Relaxed structures from a DFT study of interstitial W in MoSe2 (P63/mmc)

They can include metastable forms and reference structures, such as a clean host or a free molecule. Learned potentials proposed many of the starting structures, and made any amorphous part.

A periodic cell (Mo18Se36W, charge +4), relaxed in r2SCAN+rVV10:
55
Lattice="9.916 0 0 4.958 8.5875 0 0 0 13.0926" pbc="T T T"
W 14.758 8.555 0.124
Se 1.7 0.85 1.632
Se 4.931 0.923 1.606
Se 8.166 1.03 1.572
Se 3.292 3.784 1.586
Se 6.604 3.805 1.584
Se 9.916 3.804 1.589
Se 5.082 6.613 1.631
Se 8.29 6.635 1.614
Se 11.551 6.641 1.59
Mo 6.568 1.9 3.25
Mo 9.913 1.885 3.23
Mo 4.938 4.707 3.247
Mo 11.569 4.733 3.248
Mo 13.235 7.611 3.182
Mo 3.298 1.892 3.256
Mo 8.259 4.728 3.265
Mo 6.672 7.562 3.338
Mo 9.916 7.599 3.268
Se 1.646 0.932 4.931
Se 4.949 0.936 4.926
Se 8.258 0.922 4.877
Se 3.298 3.791 4.925
Se 6.592 3.787 4.929
Se 9.923 3.764 4.91
Se 4.939 6.644 4.911
Se 11.616 6.668 4.891
Se 8.312 6.619 4.966
Se 6.582 1.925 8.116
Se 4.962 4.77 8.149
Se 3.295 1.897 8.152
Se 9.935 1.923 8.155
Se 8.293 4.777 8.176
Se 11.559 4.763 8.159
Se 6.628 7.619 8.18
Se 9.918 7.598 8.167
Se 13.218 7.611 8.153
Mo 8.232 0.983 9.749
Mo 4.962 0.95 9.803
Mo 1.667 0.956 9.822
Mo 3.305 3.819 9.813
Mo 6.621 3.823 9.812
Mo 9.938 3.826 9.848
Mo 4.968 6.65 9.817
Mo 8.282 6.672 9.85
Mo 11.576 6.653 9.834
Se 13.213 7.698 11.442
Se 3.316 1.905 11.468
Se 6.6 1.91 11.454
Se 9.861 1.861 11.469
Se 4.961 4.753 11.477
Se 8.264 4.759 11.497
Se 11.588 4.759 11.494
Se 6.587 7.635 11.515
Se 9.934 7.634 11.475

A periodic cell (Mo18Se36W, charge +4, atomic moments summing to 3.7 μB), relaxed in r2SCAN+rVV10:
55
Lattice="9.916 0 0 4.958 8.5875 0 0 0 13.0926" pbc="T T T"
Se 1.648 0.953 1.713
Se 4.959 0.956 1.669
Se 8.268 0.956 1.706
Se 3.304 3.822 1.666
Se 6.619 3.824 1.655
Se 9.919 3.829 1.683
Se 4.959 6.69 1.71
Se 8.272 6.681 1.686
Se 11.566 6.682 1.688
Mo 3.321 1.922 3.324
Mo 6.59 1.924 3.322
Mo 4.958 4.748 3.321
Mo 8.256 4.769 3.339
Mo 11.57 4.769 3.342
Mo 9.914 7.639 3.345
Mo 9.911 1.933 3.368
Mo 6.626 7.62 3.371
Mo 13.2 7.624 3.37
Se 1.671 0.97 4.992
Se 4.962 0.976 4.986
Se 8.248 0.972 4.992
Se 3.32 3.818 4.985
Se 6.601 3.816 4.984
Se 9.918 3.835 5
Se 4.959 6.664 4.994
Se 8.276 6.678 5.003
Se 11.562 6.68 5.005
Se 3.312 1.908 8.081
Se 6.597 1.91 8.083
Se 9.914 1.924 8.092
Se 4.956 4.753 8.086
Se 8.272 4.772 8.102
Se 11.554 4.769 8.101
Se 6.625 7.615 8.094
Se 9.911 7.611 8.1
Se 13.203 7.617 8.094
Mo 4.96 0.948 9.741
Mo 1.674 0.964 9.716
Mo 8.247 0.967 9.716
Mo 3.303 3.818 9.744
Mo 6.618 3.819 9.747
Mo 4.962 6.655 9.718
Mo 9.916 3.84 9.765
Mo 8.284 6.663 9.764
Mo 11.553 6.665 9.762
Se 3.308 1.905 11.398
Se 6.602 1.906 11.4
Se 9.914 1.897 11.376
Se 4.955 4.759 11.403
Se 8.255 4.763 11.431
Se 11.57 4.765 11.42
Se 6.605 7.632 11.38
Se 9.915 7.632 11.417
Se 13.225 7.635 11.373
W 0 0 13.089

A periodic cell (Mo18Se36W, charge +2, atomic moments summing to 1.9 μB), relaxed in r2SCAN+rVV10:
55
Lattice="9.916 0 0 4.958 8.5875 0 0 0 13.0926" pbc="T T T"
Se 4.952 0.956 1.645
Se 3.298 3.823 1.64
Se 6.614 3.826 1.637
Se 1.627 0.927 1.716
Se 8.286 0.974 1.699
Se 9.918 3.821 1.661
Se 4.994 6.708 1.707
Se 8.264 6.685 1.667
Se 11.573 6.688 1.661
Mo 3.311 1.92 3.297
Mo 6.585 1.919 3.299
Mo 4.949 4.751 3.298
Mo 8.264 4.772 3.317
Mo 11.567 4.773 3.313
Mo 9.915 7.636 3.317
Mo 13.207 7.629 3.346
Mo 9.908 1.944 3.369
Mo 6.642 7.607 3.389
Se 1.671 0.972 4.995
Se 4.956 0.971 4.965
Se 8.238 0.969 4.986
Se 3.312 3.816 4.964
Se 6.598 3.815 4.962
Se 9.919 3.846 4.994
Se 4.95 6.655 4.991
Se 8.297 6.666 5.004
Se 11.564 6.68 4.984
Se 3.31 1.907 8.102
Se 6.576 1.922 8.082
Se 9.924 1.932 8.094
Se 4.954 4.741 8.092
Se 8.275 4.772 8.124
Se 11.562 4.772 8.122
Se 6.636 7.618 8.1
Se 9.918 7.616 8.121
Se 13.203 7.616 8.091
Mo 1.667 0.959 9.74
Mo 8.231 0.98 9.697
Mo 4.966 6.644 9.717
Mo 4.959 0.952 9.77
Mo 3.306 3.815 9.773
Mo 6.609 3.815 9.77
Mo 9.925 3.837 9.789
Mo 8.288 6.668 9.787
Mo 11.562 6.667 9.789
Se 3.3 1.9 11.425
Se 6.61 1.902 11.419
Se 9.879 1.879 11.379
Se 4.956 4.767 11.425
Se 8.26 4.761 11.449
Se 11.576 4.765 11.446
Se 6.588 7.614 11.388
Se 9.922 7.632 11.441
Se 13.247 7.66 11.37
W 9.915 0 13.09

A periodic cell (Mo18Se36W, charge +2, atomic moments summing to 3.8 μB), relaxed in r2SCAN+rVV10 with forces of up to 0.16 eV/Å left:
{"group": "P-1", "cell": {"a": 9.916, "b": 9.916, "c": 13.093, "alpha": 90.0, "beta": 90.0, "gamma": 120.0}, "sites": [["Mo", "2i", 0.1107, 0.5557, 0.7454], ["Mo", "2i", 0.1115, 0.8873, 0.7445], ["Mo", "2i", 0.1118, 0.2247, 0.7446], ["Mo", "2i", 0.2233, 0.7766, 0.254], ["Mo", "2i", 0.2235, 0.4463, 0.2552], ["Mo", "2i", 0.2242, 0.1122, 0.2554], ["Mo", "2i", 0.4446, 0.5556, 0.7457], ["Mo", "2i", 0.4448, 0.89, 0.7462], ["Mo", "2i", 0.4468, 0.2237, 0.7467], ["Se", "2i", 0.1121, 0.5558, 0.128], ["Se", "2i", 0.1122, 0.2238, 0.3815], ["Se", "2i", 0.1122, 0.8887, 0.3811], ["Se", "2i", 0.1124, 0.557, 0.3815], ["Se", "2i", 0.1125, 0.8898, 0.1288], ["Se", "2i", 0.1132, 0.2252, 0.1285], ["Se", "2i", 0.221, 0.1099, 0.8706], ["Se", "2i", 0.2217, 0.7766, 0.8723], ["Se", "2i", 0.2221, 0.4451, 0.8722], ["Se", "2i", 0.2223, 0.445, 0.6183], ["Se", "2i", 0.2226, 0.7772, 0.6185], ["Se", "2i", 0.2231, 0.1115, 0.6194], ["Se", "2i", 0.4443, 0.5553, 0.1274], ["Se", "2i", 0.4445, 0.888, 0.3807], ["Se", "2i", 0.4449, 0.8896, 0.1263], ["Se", "2i", 0.4454, 0.557, 0.3813], ["Se", "2i", 0.4456, 0.2232, 0.1275], ["Se", "2i", 0.4459, 0.2229, 0.3812], ["W", "1a", 0, 0, 0]]}

A periodic cell (Mo18Se36W), relaxed in r2SCAN+rVV10:
55
Lattice="9.916 0 0 4.958 8.5875 0 0 0 13.0926" pbc="T T T"
Se 4.962 0.951 1.642
Se 3.3 3.83 1.644
Se 6.623 3.83 1.636
Se 1.58 0.915 1.743
Se 8.343 0.911 1.741
Se 9.916 3.801 1.672
Se 8.246 6.693 1.674
Se 11.587 6.695 1.685
Se 4.957 6.779 1.739
Mo 3.316 1.915 3.295
Mo 6.599 1.917 3.295
Mo 4.958 4.763 3.296
Mo 8.275 4.779 3.319
Mo 11.556 4.773 3.322
Mo 9.909 7.63 3.322
Mo 9.912 1.956 3.419
Mo 6.647 7.611 3.421
Mo 13.181 7.613 3.425
Se 1.69 0.979 5.019
Se 4.964 0.97 4.958
Se 8.231 0.981 5.022
Se 3.319 3.817 4.957
Se 6.605 3.817 4.952
Se 9.918 3.867 5.016
Se 4.961 6.644 5.022
Se 8.308 6.659 5.021
Se 11.521 6.657 5.021
Se 3.351 1.93 8.068
Se 6.564 1.929 8.063
Se 9.916 1.944 8.064
Se 4.955 4.72 8.068
Se 8.27 4.771 8.134
Se 11.555 4.77 8.129
Se 6.645 7.608 8.064
Se 9.91 7.617 8.128
Se 13.184 7.609 8.066
Mo 1.692 0.973 9.665
Mo 8.226 0.98 9.662
Mo 4.964 6.63 9.665
Mo 4.966 0.958 9.765
Mo 3.318 3.816 9.764
Mo 6.598 3.808 9.765
Mo 9.917 3.824 9.791
Mo 8.274 6.671 9.792
Mo 11.557 6.672 9.79
Se 9.914 1.81 11.348
Se 6.531 7.674 11.346
Se 13.297 7.675 11.34
Se 3.288 1.894 11.403
Se 6.628 1.895 11.411
Se 4.958 4.787 11.414
Se 8.25 4.756 11.45
Se 11.575 4.76 11.443
Se 9.914 7.636 11.444
W 14.862 8.581 13.088

A periodic cell (Mo18Se36W, atomic moments summing to 1.9 μB), relaxed in r2SCAN+rVV10 with forces of up to 0.10 eV/Å left:
55
Lattice="9.916 0 0 4.958 8.5875 0 0 0 13.0926" pbc="T T T"
Se 1.604 0.923 1.721
Se 4.962 0.962 1.659
Se 8.286 0.965 1.692
Se 3.304 3.817 1.651
Se 6.613 3.82 1.659
Se 9.915 3.816 1.664
Se 4.982 6.722 1.711
Se 8.262 6.687 1.67
Se 11.577 6.691 1.665
Mo 3.314 1.915 3.315
Mo 6.597 1.91 3.34
Mo 4.944 4.76 3.315
Mo 8.27 4.779 3.323
Mo 11.567 4.771 3.315
Mo 9.912 7.635 3.323
Mo 9.903 1.949 3.386
Mo 6.648 7.606 3.4
Mo 13.201 7.63 3.365
Se 1.67 0.97 5.006
Se 4.954 0.965 4.98
Se 8.249 0.964 5.016
Se 3.309 3.816 4.973
Se 6.601 3.821 4.973
Se 9.922 3.854 5
Se 4.953 6.663 5.004
Se 8.302 6.665 5.015
Se 11.556 6.675 4.991
Se 3.317 1.913 8.095
Se 6.572 1.923 8.071
Se 9.921 1.924 8.082
Se 4.951 4.734 8.086
Se 8.273 4.766 8.113
Se 11.565 4.771 8.113
Se 6.624 7.624 8.071
Se 9.919 7.623 8.106
Se 13.203 7.617 8.08
Mo 1.673 0.957 9.722
Mo 8.225 0.982 9.686
Mo 4.971 6.638 9.701
Mo 8.276 6.677 9.746
Mo 4.962 0.953 9.763
Mo 3.307 3.817 9.771
Mo 6.604 3.809 9.763
Mo 9.929 3.827 9.771
Mo 11.559 6.672 9.771
Se 3.297 1.897 11.421
Se 6.612 1.901 11.416
Se 9.891 1.866 11.375
Se 4.958 4.772 11.422
Se 8.261 4.767 11.427
Se 11.569 4.771 11.435
Se 6.588 7.623 11.395
Se 9.912 7.625 11.426
Se 13.268 7.663 11.364
W 14.87 8.585 13.088

A periodic cell (Mo18Se36W, charge -2, atomic moments summing to 1.8 μB), relaxed in r2SCAN+rVV10 with forces of up to 0.15 eV/Å left:
55
Lattice="9.916 0 0 4.958 8.5875 0 0 0 13.0926" pbc="T T T"
W 3.242 1.855 0.474
Se 1.463 0.871 1.65
Se 5.07 0.941 1.659
Se 8.247 0.976 1.739
Se 6.617 3.821 1.703
Se 9.931 3.815 1.714
Se 3.328 3.882 1.666
Se 4.958 6.651 1.723
Se 8.266 6.691 1.709
Se 11.579 6.677 1.701
Mo 3.319 1.895 3.406
Mo 9.881 1.923 3.409
Mo 6.621 1.952 3.413
Mo 4.994 4.754 3.401
Mo 8.269 4.771 3.362
Mo 11.555 4.784 3.387
Mo 6.595 7.605 3.389
Mo 9.927 7.617 3.377
Mo 13.214 7.625 3.365
Se 4.963 0.949 5.027
Se 1.66 0.958 5.019
Se 3.305 3.811 5.021
Se 9.912 3.834 5.041
Se 4.95 6.679 5.042
Se 8.274 6.681 5.023
Se 11.578 6.688 5.035
Se 8.256 0.941 5.054
Se 6.646 3.842 5.062
Se 3.308 1.911 8.044
Se 6.645 1.929 8.045
Se 6.605 7.605 8.047
Se 9.917 7.595 8.044
Se 9.89 1.921 8.05
Se 4.995 4.786 8.051
Se 8.269 4.773 8.099
Se 11.535 4.786 8.051
Se 13.22 7.632 8.089
Mo 1.608 0.93 9.666
Mo 5.017 0.919 9.653
Mo 8.264 0.97 9.733
Mo 6.611 3.813 9.739
Mo 9.932 3.807 9.741
Mo 3.306 3.884 9.66
Mo 4.972 6.676 9.733
Mo 8.262 6.703 9.738
Mo 11.555 6.673 9.727
Se 3.322 1.908 11.238
Se 6.585 1.894 11.387
Se 9.938 1.889 11.395
Se 4.938 4.759 11.385
Se 8.266 4.775 11.399
Se 11.591 4.762 11.39
Se 13.216 7.632 11.392
Se 6.605 7.663 11.392
Se 9.918 7.658 11.387

A periodic cell (Mo18Se36W, charge -4), relaxed in r2SCAN+rVV10:
55
Lattice="9.916 0 0 4.958 8.5875 0 0 0 13.0926" pbc="T T T"
W 3.28 1.892 0.488
Se 1.499 0.873 1.584
Se 5.083 0.907 1.609
Se 3.326 3.94 1.612
Se 8.26 0.989 1.747
Se 6.618 3.82 1.696
Se 9.93 3.813 1.703
Se 4.98 6.664 1.742
Se 8.269 6.692 1.707
Se 11.56 6.671 1.738
Mo 3.299 1.899 3.358
Mo 6.611 1.961 3.412
Mo 9.894 1.951 3.422
Mo 5 4.748 3.406
Mo 8.269 4.77 3.369
Mo 11.533 4.762 3.411
Mo 6.631 7.591 3.42
Mo 9.893 7.596 3.414
Mo 13.215 7.625 3.363
Se 8.249 0.936 5.046
Se 1.67 0.965 5.011
Se 4.935 0.961 5.01
Se 3.305 3.791 5.009
Se 4.94 6.677 5.045
Se 11.587 6.686 5.044
Se 6.638 3.835 5.065
Se 9.899 3.83 5.06
Se 8.265 6.66 5.055
Se 3.307 1.909 8.044
Se 6.643 1.932 8.044
Se 9.881 1.921 8.041
Se 11.531 4.785 8.048
Se 6.6 7.601 8.035
Se 9.92 7.593 8.04
Se 5 4.782 8.052
Se 8.273 4.775 8.105
Se 13.219 7.633 8.089
Mo 1.597 0.922 9.651
Mo 5.017 0.912 9.651
Mo 8.261 0.973 9.733
Mo 6.618 3.813 9.743
Mo 9.937 3.797 9.745
Mo 3.303 3.885 9.654
Mo 4.975 6.676 9.732
Mo 8.259 6.714 9.737
Mo 11.552 6.67 9.726
Se 3.303 1.903 11.268
Se 6.576 1.896 11.393
Se 9.948 1.882 11.402
Se 4.936 4.752 11.386
Se 8.274 4.782 11.402
Se 11.598 4.755 11.396
Se 13.217 7.633 11.397
Se 6.605 7.675 11.396
Se 9.918 7.664 11.392

A periodic cell (Mo18Se36W, charge +6), relaxed in r2SCAN+rVV10 with forces of up to 0.21 eV/Å left:
55
Lattice="9.916 0 0 4.958 8.5875 0 0 0 13.0926" pbc="T T T"
W 9.906 0.003 0.344
Se 1.805 1.045 1.514
Se 8.093 1.055 1.508
Se 9.925 3.864 1.542
Se 4.957 6.484 1.496
Se 8.303 6.672 1.54
Se 11.537 6.667 1.545
Se 4.956 0.972 1.586
Se 3.313 3.815 1.582
Se 6.613 3.822 1.559
Mo 9.911 1.91 3.126
Mo 6.609 7.63 3.125
Mo 13.225 7.636 3.127
Mo 3.334 1.929 3.246
Mo 6.571 1.94 3.241
Mo 4.964 4.721 3.241
Mo 8.254 4.77 3.214
Mo 11.572 4.772 3.224
Mo 9.915 7.639 3.222
Se 1.616 0.939 4.832
Se 8.298 0.947 4.832
Se 4.966 6.715 4.829
Se 4.963 0.956 4.925
Se 3.307 3.83 4.927
Se 6.622 3.826 4.931
Se 9.914 3.792 4.85
Se 8.234 6.697 4.854
Se 11.604 6.704 4.857
Se 3.3 1.901 8.189
Se 6.607 1.906 8.188
Se 9.915 1.918 8.215
Se 4.958 4.764 8.192
Se 8.285 4.777 8.212
Se 11.538 4.777 8.214
Se 6.619 7.62 8.218
Se 9.911 7.591 8.212
Se 13.216 7.622 8.226
Mo 4.962 0.941 9.851
Mo 1.666 0.959 9.857
Mo 8.248 0.973 9.856
Mo 3.296 3.826 9.856
Mo 6.631 3.828 9.866
Mo 9.913 3.822 9.901
Mo 4.967 6.65 9.864
Mo 8.267 6.668 9.899
Mo 11.571 6.676 9.897
Se 3.308 1.905 11.498
Se 6.595 1.905 11.506
Se 4.951 4.751 11.512
Se 8.252 4.761 11.548
Se 11.573 4.765 11.525
Se 9.917 7.633 11.518
Se 9.912 1.843 11.559
Se 6.558 7.659 11.566
Se 13.28 7.67 11.559

A periodic cell (Mo18Se36W, charge +6, atomic moments summing to 1.8 μB), relaxed in r2SCAN+rVV10:
55
Lattice="9.916 0 0 4.958 8.5875 0 0 0 13.0926" pbc="T T T"
W 3.318 1.922 0.452
Se 6.629 3.826 1.737
Se 9.9 3.825 1.73
Se 8.264 6.662 1.731
Se 11.56 6.676 1.738
Se 1.58 0.911 1.76
Se 5.043 0.901 1.771
Se 8.264 0.958 1.758
Se 3.301 3.918 1.778
Se 4.965 6.676 1.755
Mo 3.3 1.901 3.445
Mo 6.62 1.941 3.415
Mo 9.905 1.939 3.413
Mo 4.994 4.762 3.414
Mo 8.261 4.766 3.4
Mo 11.517 4.766 3.416
Mo 6.633 7.604 3.415
Mo 9.887 7.592 3.417
Mo 13.21 7.622 3.411
Se 1.651 0.954 5.064
Se 4.966 0.951 5.059
Se 8.266 0.957 5.06
Se 3.304 3.825 5.058
Se 6.627 3.826 5.081
Se 9.906 3.821 5.083
Se 4.963 6.678 5.062
Se 8.263 6.667 5.085
Se 11.561 6.676 5.067
Se 3.303 1.906 8.038
Se 6.63 1.912 8.025
Se 9.889 1.911 8.028
Se 4.971 4.787 8.027
Se 11.55 4.789 8.028
Se 6.598 7.609 8.027
Se 9.921 7.609 8.029
Se 8.261 4.771 8.072
Se 13.214 7.629 8.053
Mo 1.6 0.925 9.631
Mo 5.024 0.927 9.633
Mo 3.312 3.887 9.631
Mo 8.266 0.957 9.686
Mo 6.599 3.813 9.688
Mo 9.939 3.813 9.687
Mo 4.962 6.683 9.688
Mo 8.268 6.701 9.686
Mo 11.572 6.682 9.695
Se 3.306 1.906 11.131
Se 6.615 1.899 11.346
Se 9.915 1.897 11.341
Se 4.952 4.773 11.349
Se 8.265 4.77 11.341
Se 6.602 7.634 11.344
Se 11.574 4.77 11.356
Se 9.922 7.632 11.354
Se 13.22 7.63 11.358

A periodic cell (Mo18Se36W, charge -3, atomic moments summing to 0.9 μB), relaxed in r2SCAN+rVV10:
55
Lattice="9.916 0 0 4.958 8.5875 0 0 0 13.0926" pbc="T T T"
W 3.273 1.861 0.5
Se 1.43 0.859 1.58
Se 5.114 0.93 1.627
Se 3.335 3.906 1.64
Se 6.621 3.822 1.705
Se 9.924 3.816 1.708
Se 4.958 6.65 1.728
Se 8.265 6.686 1.704
Se 11.577 6.67 1.712
Se 8.249 0.982 1.752
Mo 3.305 1.889 3.366
Mo 9.891 1.935 3.413
Mo 6.62 1.964 3.426
Mo 5.005 4.753 3.409
Mo 8.269 4.772 3.369
Mo 11.544 4.77 3.392
Mo 6.601 7.608 3.387
Mo 9.919 7.615 3.379
Mo 13.215 7.621 3.365
Se 1.671 0.963 5.01
Se 4.942 0.957 5.015
Se 3.304 3.793 5.006
Se 9.908 3.831 5.049
Se 4.953 6.683 5.042
Se 8.268 6.686 5.022
Se 11.572 6.685 5.032
Se 8.259 0.94 5.055
Se 6.646 3.844 5.072
Se 6.642 1.933 8.049
Se 9.884 1.923 8.045
Se 6.603 7.6 8.041
Se 9.919 7.596 8.047
Se 3.307 1.911 8.051
Se 4.993 4.782 8.06
Se 8.272 4.775 8.105
Se 11.539 4.786 8.056
Se 13.218 7.633 8.089
Mo 1.6 0.922 9.655
Mo 5.015 0.916 9.659
Mo 8.264 0.97 9.733
Mo 6.618 3.818 9.744
Mo 9.936 3.805 9.745
Mo 3.302 3.88 9.67
Mo 4.972 6.679 9.734
Mo 8.26 6.708 9.74
Mo 11.556 6.674 9.73
Se 3.3 1.889 11.268
Se 6.584 1.897 11.389
Se 9.945 1.885 11.395
Se 4.94 4.76 11.388
Se 8.273 4.78 11.402
Se 11.592 4.762 11.398
Se 13.218 7.635 11.398
Se 6.607 7.671 11.395
Se 9.917 7.661 11.393

A periodic cell (Mo18Se36W, charge -1, atomic moments summing to 2.7 μB), relaxed in r2SCAN+rVV10:
55
Lattice="9.916 0 0 4.958 8.5875 0 0 0 13.0926" pbc="T T T"
W 3.164 1.906 0.526
Se 1.392 0.794 1.605
Se 5.073 0.932 1.594
Se 3.354 3.985 1.635
Se 8.237 0.971 1.74
Se 6.628 3.83 1.702
Se 9.923 3.811 1.702
Se 4.97 6.648 1.736
Se 8.266 6.675 1.7
Se 11.57 6.683 1.713
Mo 3.334 1.909 3.327
Mo 9.88 1.929 3.397
Mo 6.609 1.964 3.405
Mo 5.02 4.76 3.418
Mo 8.28 4.769 3.366
Mo 11.546 4.768 3.377
Mo 6.618 7.581 3.401
Mo 9.899 7.62 3.371
Mo 13.219 7.619 3.368
Se 8.255 0.944 5.042
Se 1.694 0.973 4.981
Se 4.948 0.958 5.003
Se 3.312 3.792 4.999
Se 9.923 3.824 5.04
Se 8.288 6.673 5.036
Se 11.567 6.681 5.021
Se 6.656 3.832 5.066
Se 4.957 6.681 5.056
Se 3.308 1.908 8.059
Se 6.641 1.925 8.053
Se 9.896 1.919 8.062
Se 4.98 4.784 8.061
Se 8.267 4.774 8.103
Se 11.547 4.78 8.064
Se 6.605 7.612 8.06
Se 9.919 7.601 8.053
Se 13.22 7.633 8.092
Mo 1.615 0.932 9.686
Mo 5.018 0.921 9.673
Mo 8.267 0.968 9.74
Mo 6.608 3.817 9.744
Mo 9.929 3.812 9.747
Mo 3.312 3.869 9.688
Mo 4.968 6.677 9.74
Mo 8.265 6.699 9.743
Mo 11.56 6.674 9.736
Se 3.339 1.89 11.239
Se 6.598 1.898 11.388
Se 9.931 1.897 11.399
Se 4.945 4.766 11.395
Se 8.263 4.776 11.405
Se 11.582 4.765 11.398
Se 9.923 7.644 11.393
Se 13.216 7.633 11.399
Se 6.606 7.653 11.397

A periodic cell (Mo18Se36W, charge +1, atomic moments summing to 0.9 μB), relaxed in r2SCAN+rVV10:
55
Lattice="9.916 0 0 4.958 8.5875 0 0 0 13.0926" pbc="T T T"
Se 4.956 0.955 1.643
Se 3.3 3.822 1.641
Se 6.617 3.826 1.636
Se 1.609 0.93 1.721
Se 8.302 0.949 1.71
Se 9.916 3.813 1.662
Se 4.972 6.725 1.713
Se 8.257 6.689 1.665
Se 11.581 6.692 1.664
Mo 3.317 1.917 3.3
Mo 6.592 1.916 3.297
Mo 4.952 4.756 3.296
Mo 8.267 4.775 3.315
Mo 11.563 4.776 3.313
Mo 9.915 7.633 3.315
Mo 9.91 1.952 3.387
Mo 6.643 7.611 3.393
Mo 13.192 7.619 3.377
Se 1.678 0.974 5.002
Se 4.961 0.969 4.962
Se 8.239 0.973 4.998
Se 3.314 3.818 4.96
Se 6.602 3.815 4.957
Se 9.919 3.856 4.999
Se 4.956 6.653 4.999
Se 8.298 6.666 5.004
Se 11.548 6.671 4.997
Se 3.326 1.916 8.089
Se 6.575 1.922 8.082
Se 9.918 1.934 8.087
Se 4.954 4.731 8.087
Se 8.272 4.773 8.129
Se 11.559 4.769 8.126
Se 6.635 7.615 8.088
Se 9.912 7.619 8.124
Se 13.195 7.614 8.085
Mo 1.682 0.968 9.709
Mo 8.231 0.977 9.693
Mo 4.963 6.635 9.699
Mo 4.958 0.955 9.771
Mo 3.311 3.812 9.773
Mo 6.606 3.812 9.771
Mo 9.921 3.832 9.791
Mo 8.281 6.671 9.789
Mo 11.556 6.67 9.786
Se 3.292 1.895 11.422
Se 6.616 1.899 11.421
Se 9.902 1.863 11.373
Se 4.957 4.774 11.424
Se 8.257 4.762 11.45
Se 11.574 4.766 11.445
Se 6.572 7.638 11.376
Se 9.918 7.633 11.443
Se 13.265 7.658 11.365
W -0.001 0 13.089

A periodic cell (Mo18Se36W, charge +1, atomic moments summing to 2.8 μB), relaxed in r2SCAN+rVV10:
{"group": "P-1", "cell": {"a": 9.916, "b": 9.916, "c": 13.093, "alpha": 90.0, "beta": 90.0, "gamma": 120.0}, "sites": [["Mo", "2i", 0.1098, 0.2233, 0.7445], ["Mo", "2i", 0.1112, 0.5558, 0.7458], ["Mo", "2i", 0.1146, 0.8861, 0.7401], ["Mo", "2i", 0.224, 0.4456, 0.2532], ["Mo", "2i", 0.2241, 0.7761, 0.2564], ["Mo", "2i", 0.2243, 0.1101, 0.2561], ["Mo", "2i", 0.4439, 0.8881, 0.7459], ["Mo", "2i", 0.4448, 0.5554, 0.7468], ["Mo", "2i", 0.4461, 0.2243, 0.7468], ["Se", "2i", 0.1063, 0.2186, 0.1312], ["Se", "2i", 0.1123, 0.5566, 0.1278], ["Se", "2i", 0.1123, 0.5547, 0.381], ["Se", "2i", 0.1125, 0.8881, 0.3822], ["Se", "2i", 0.1131, 0.224, 0.3817], ["Se", "2i", 0.1144, 0.8884, 0.1279], ["Se", "2i", 0.2175, 0.1044, 0.869], ["Se", "2i", 0.2214, 0.4437, 0.8728], ["Se", "2i", 0.2218, 0.7768, 0.872], ["Se", "2i", 0.2224, 0.4444, 0.6193], ["Se", "2i", 0.2235, 0.1129, 0.6184], ["Se", "2i", 0.2244, 0.7745, 0.6166], ["Se", "2i", 0.4447, 0.2225, 0.127], ["Se", "2i", 0.4447, 0.5561, 0.3802], ["Se", "2i", 0.4449, 0.8894, 0.1271], ["Se", "2i", 0.4449, 0.5558, 0.126], ["Se", "2i", 0.4459, 0.2237, 0.3808], ["Se", "2i", 0.4464, 0.8888, 0.3809], ["W", "1a", 0, 0, 0]]}

A periodic cell (Mo18Se36W, charge +3, atomic moments summing to 2.8 μB), relaxed in r2SCAN+rVV10:
55
Lattice="9.916 0 0 4.958 8.5875 0 0 0 13.0926" pbc="T T T"
Se 4.959 0.92 1.642
Se 3.304 3.786 1.639
Se 6.617 3.788 1.628
Se 1.654 0.921 1.694
Se 8.264 0.923 1.688
Se 9.919 3.791 1.655
Se 8.271 6.645 1.655
Se 11.566 6.646 1.658
Se 4.959 6.654 1.682
Mo 3.324 1.886 3.298
Mo 6.588 1.889 3.296
Mo 9.912 1.897 3.341
Mo 4.959 4.713 3.293
Mo 8.257 4.732 3.307
Mo 11.57 4.733 3.311
Mo 6.627 7.583 3.34
Mo 9.914 7.602 3.312
Mo 13.201 7.587 3.34
Se 1.671 0.931 4.972
Se 4.962 0.934 4.965
Se 8.246 0.932 4.974
Se 3.319 3.782 4.964
Se 6.601 3.78 4.963
Se 9.917 3.798 4.979
Se 4.959 6.626 4.974
Se 8.276 6.638 4.98
Se 11.56 6.64 4.982
Se 3.314 1.911 8.097
Se 6.597 1.913 8.099
Se 9.915 1.925 8.105
Se 4.957 4.753 8.1
Se 8.272 4.771 8.116
Se 11.554 4.769 8.115
Se 6.628 7.619 8.105
Se 9.911 7.617 8.113
Se 13.202 7.62 8.107
Mo 1.673 0.964 9.739
Mo 8.246 0.968 9.738
Mo 4.962 6.654 9.738
Mo 4.96 0.949 9.767
Mo 3.303 3.818 9.768
Mo 6.616 3.819 9.771
Mo 9.915 3.838 9.786
Mo 8.285 6.662 9.783
Mo 11.549 6.665 9.781
Se 3.307 1.905 11.42
Se 6.603 1.906 11.423
Se 9.914 1.897 11.397
Se 4.955 4.76 11.424
Se 11.569 4.765 11.44
Se 6.61 7.628 11.391
Se 9.915 7.63 11.437
Se 13.22 7.63 11.384
Se 8.256 4.763 11.451
W 4.957 8.569 13.086
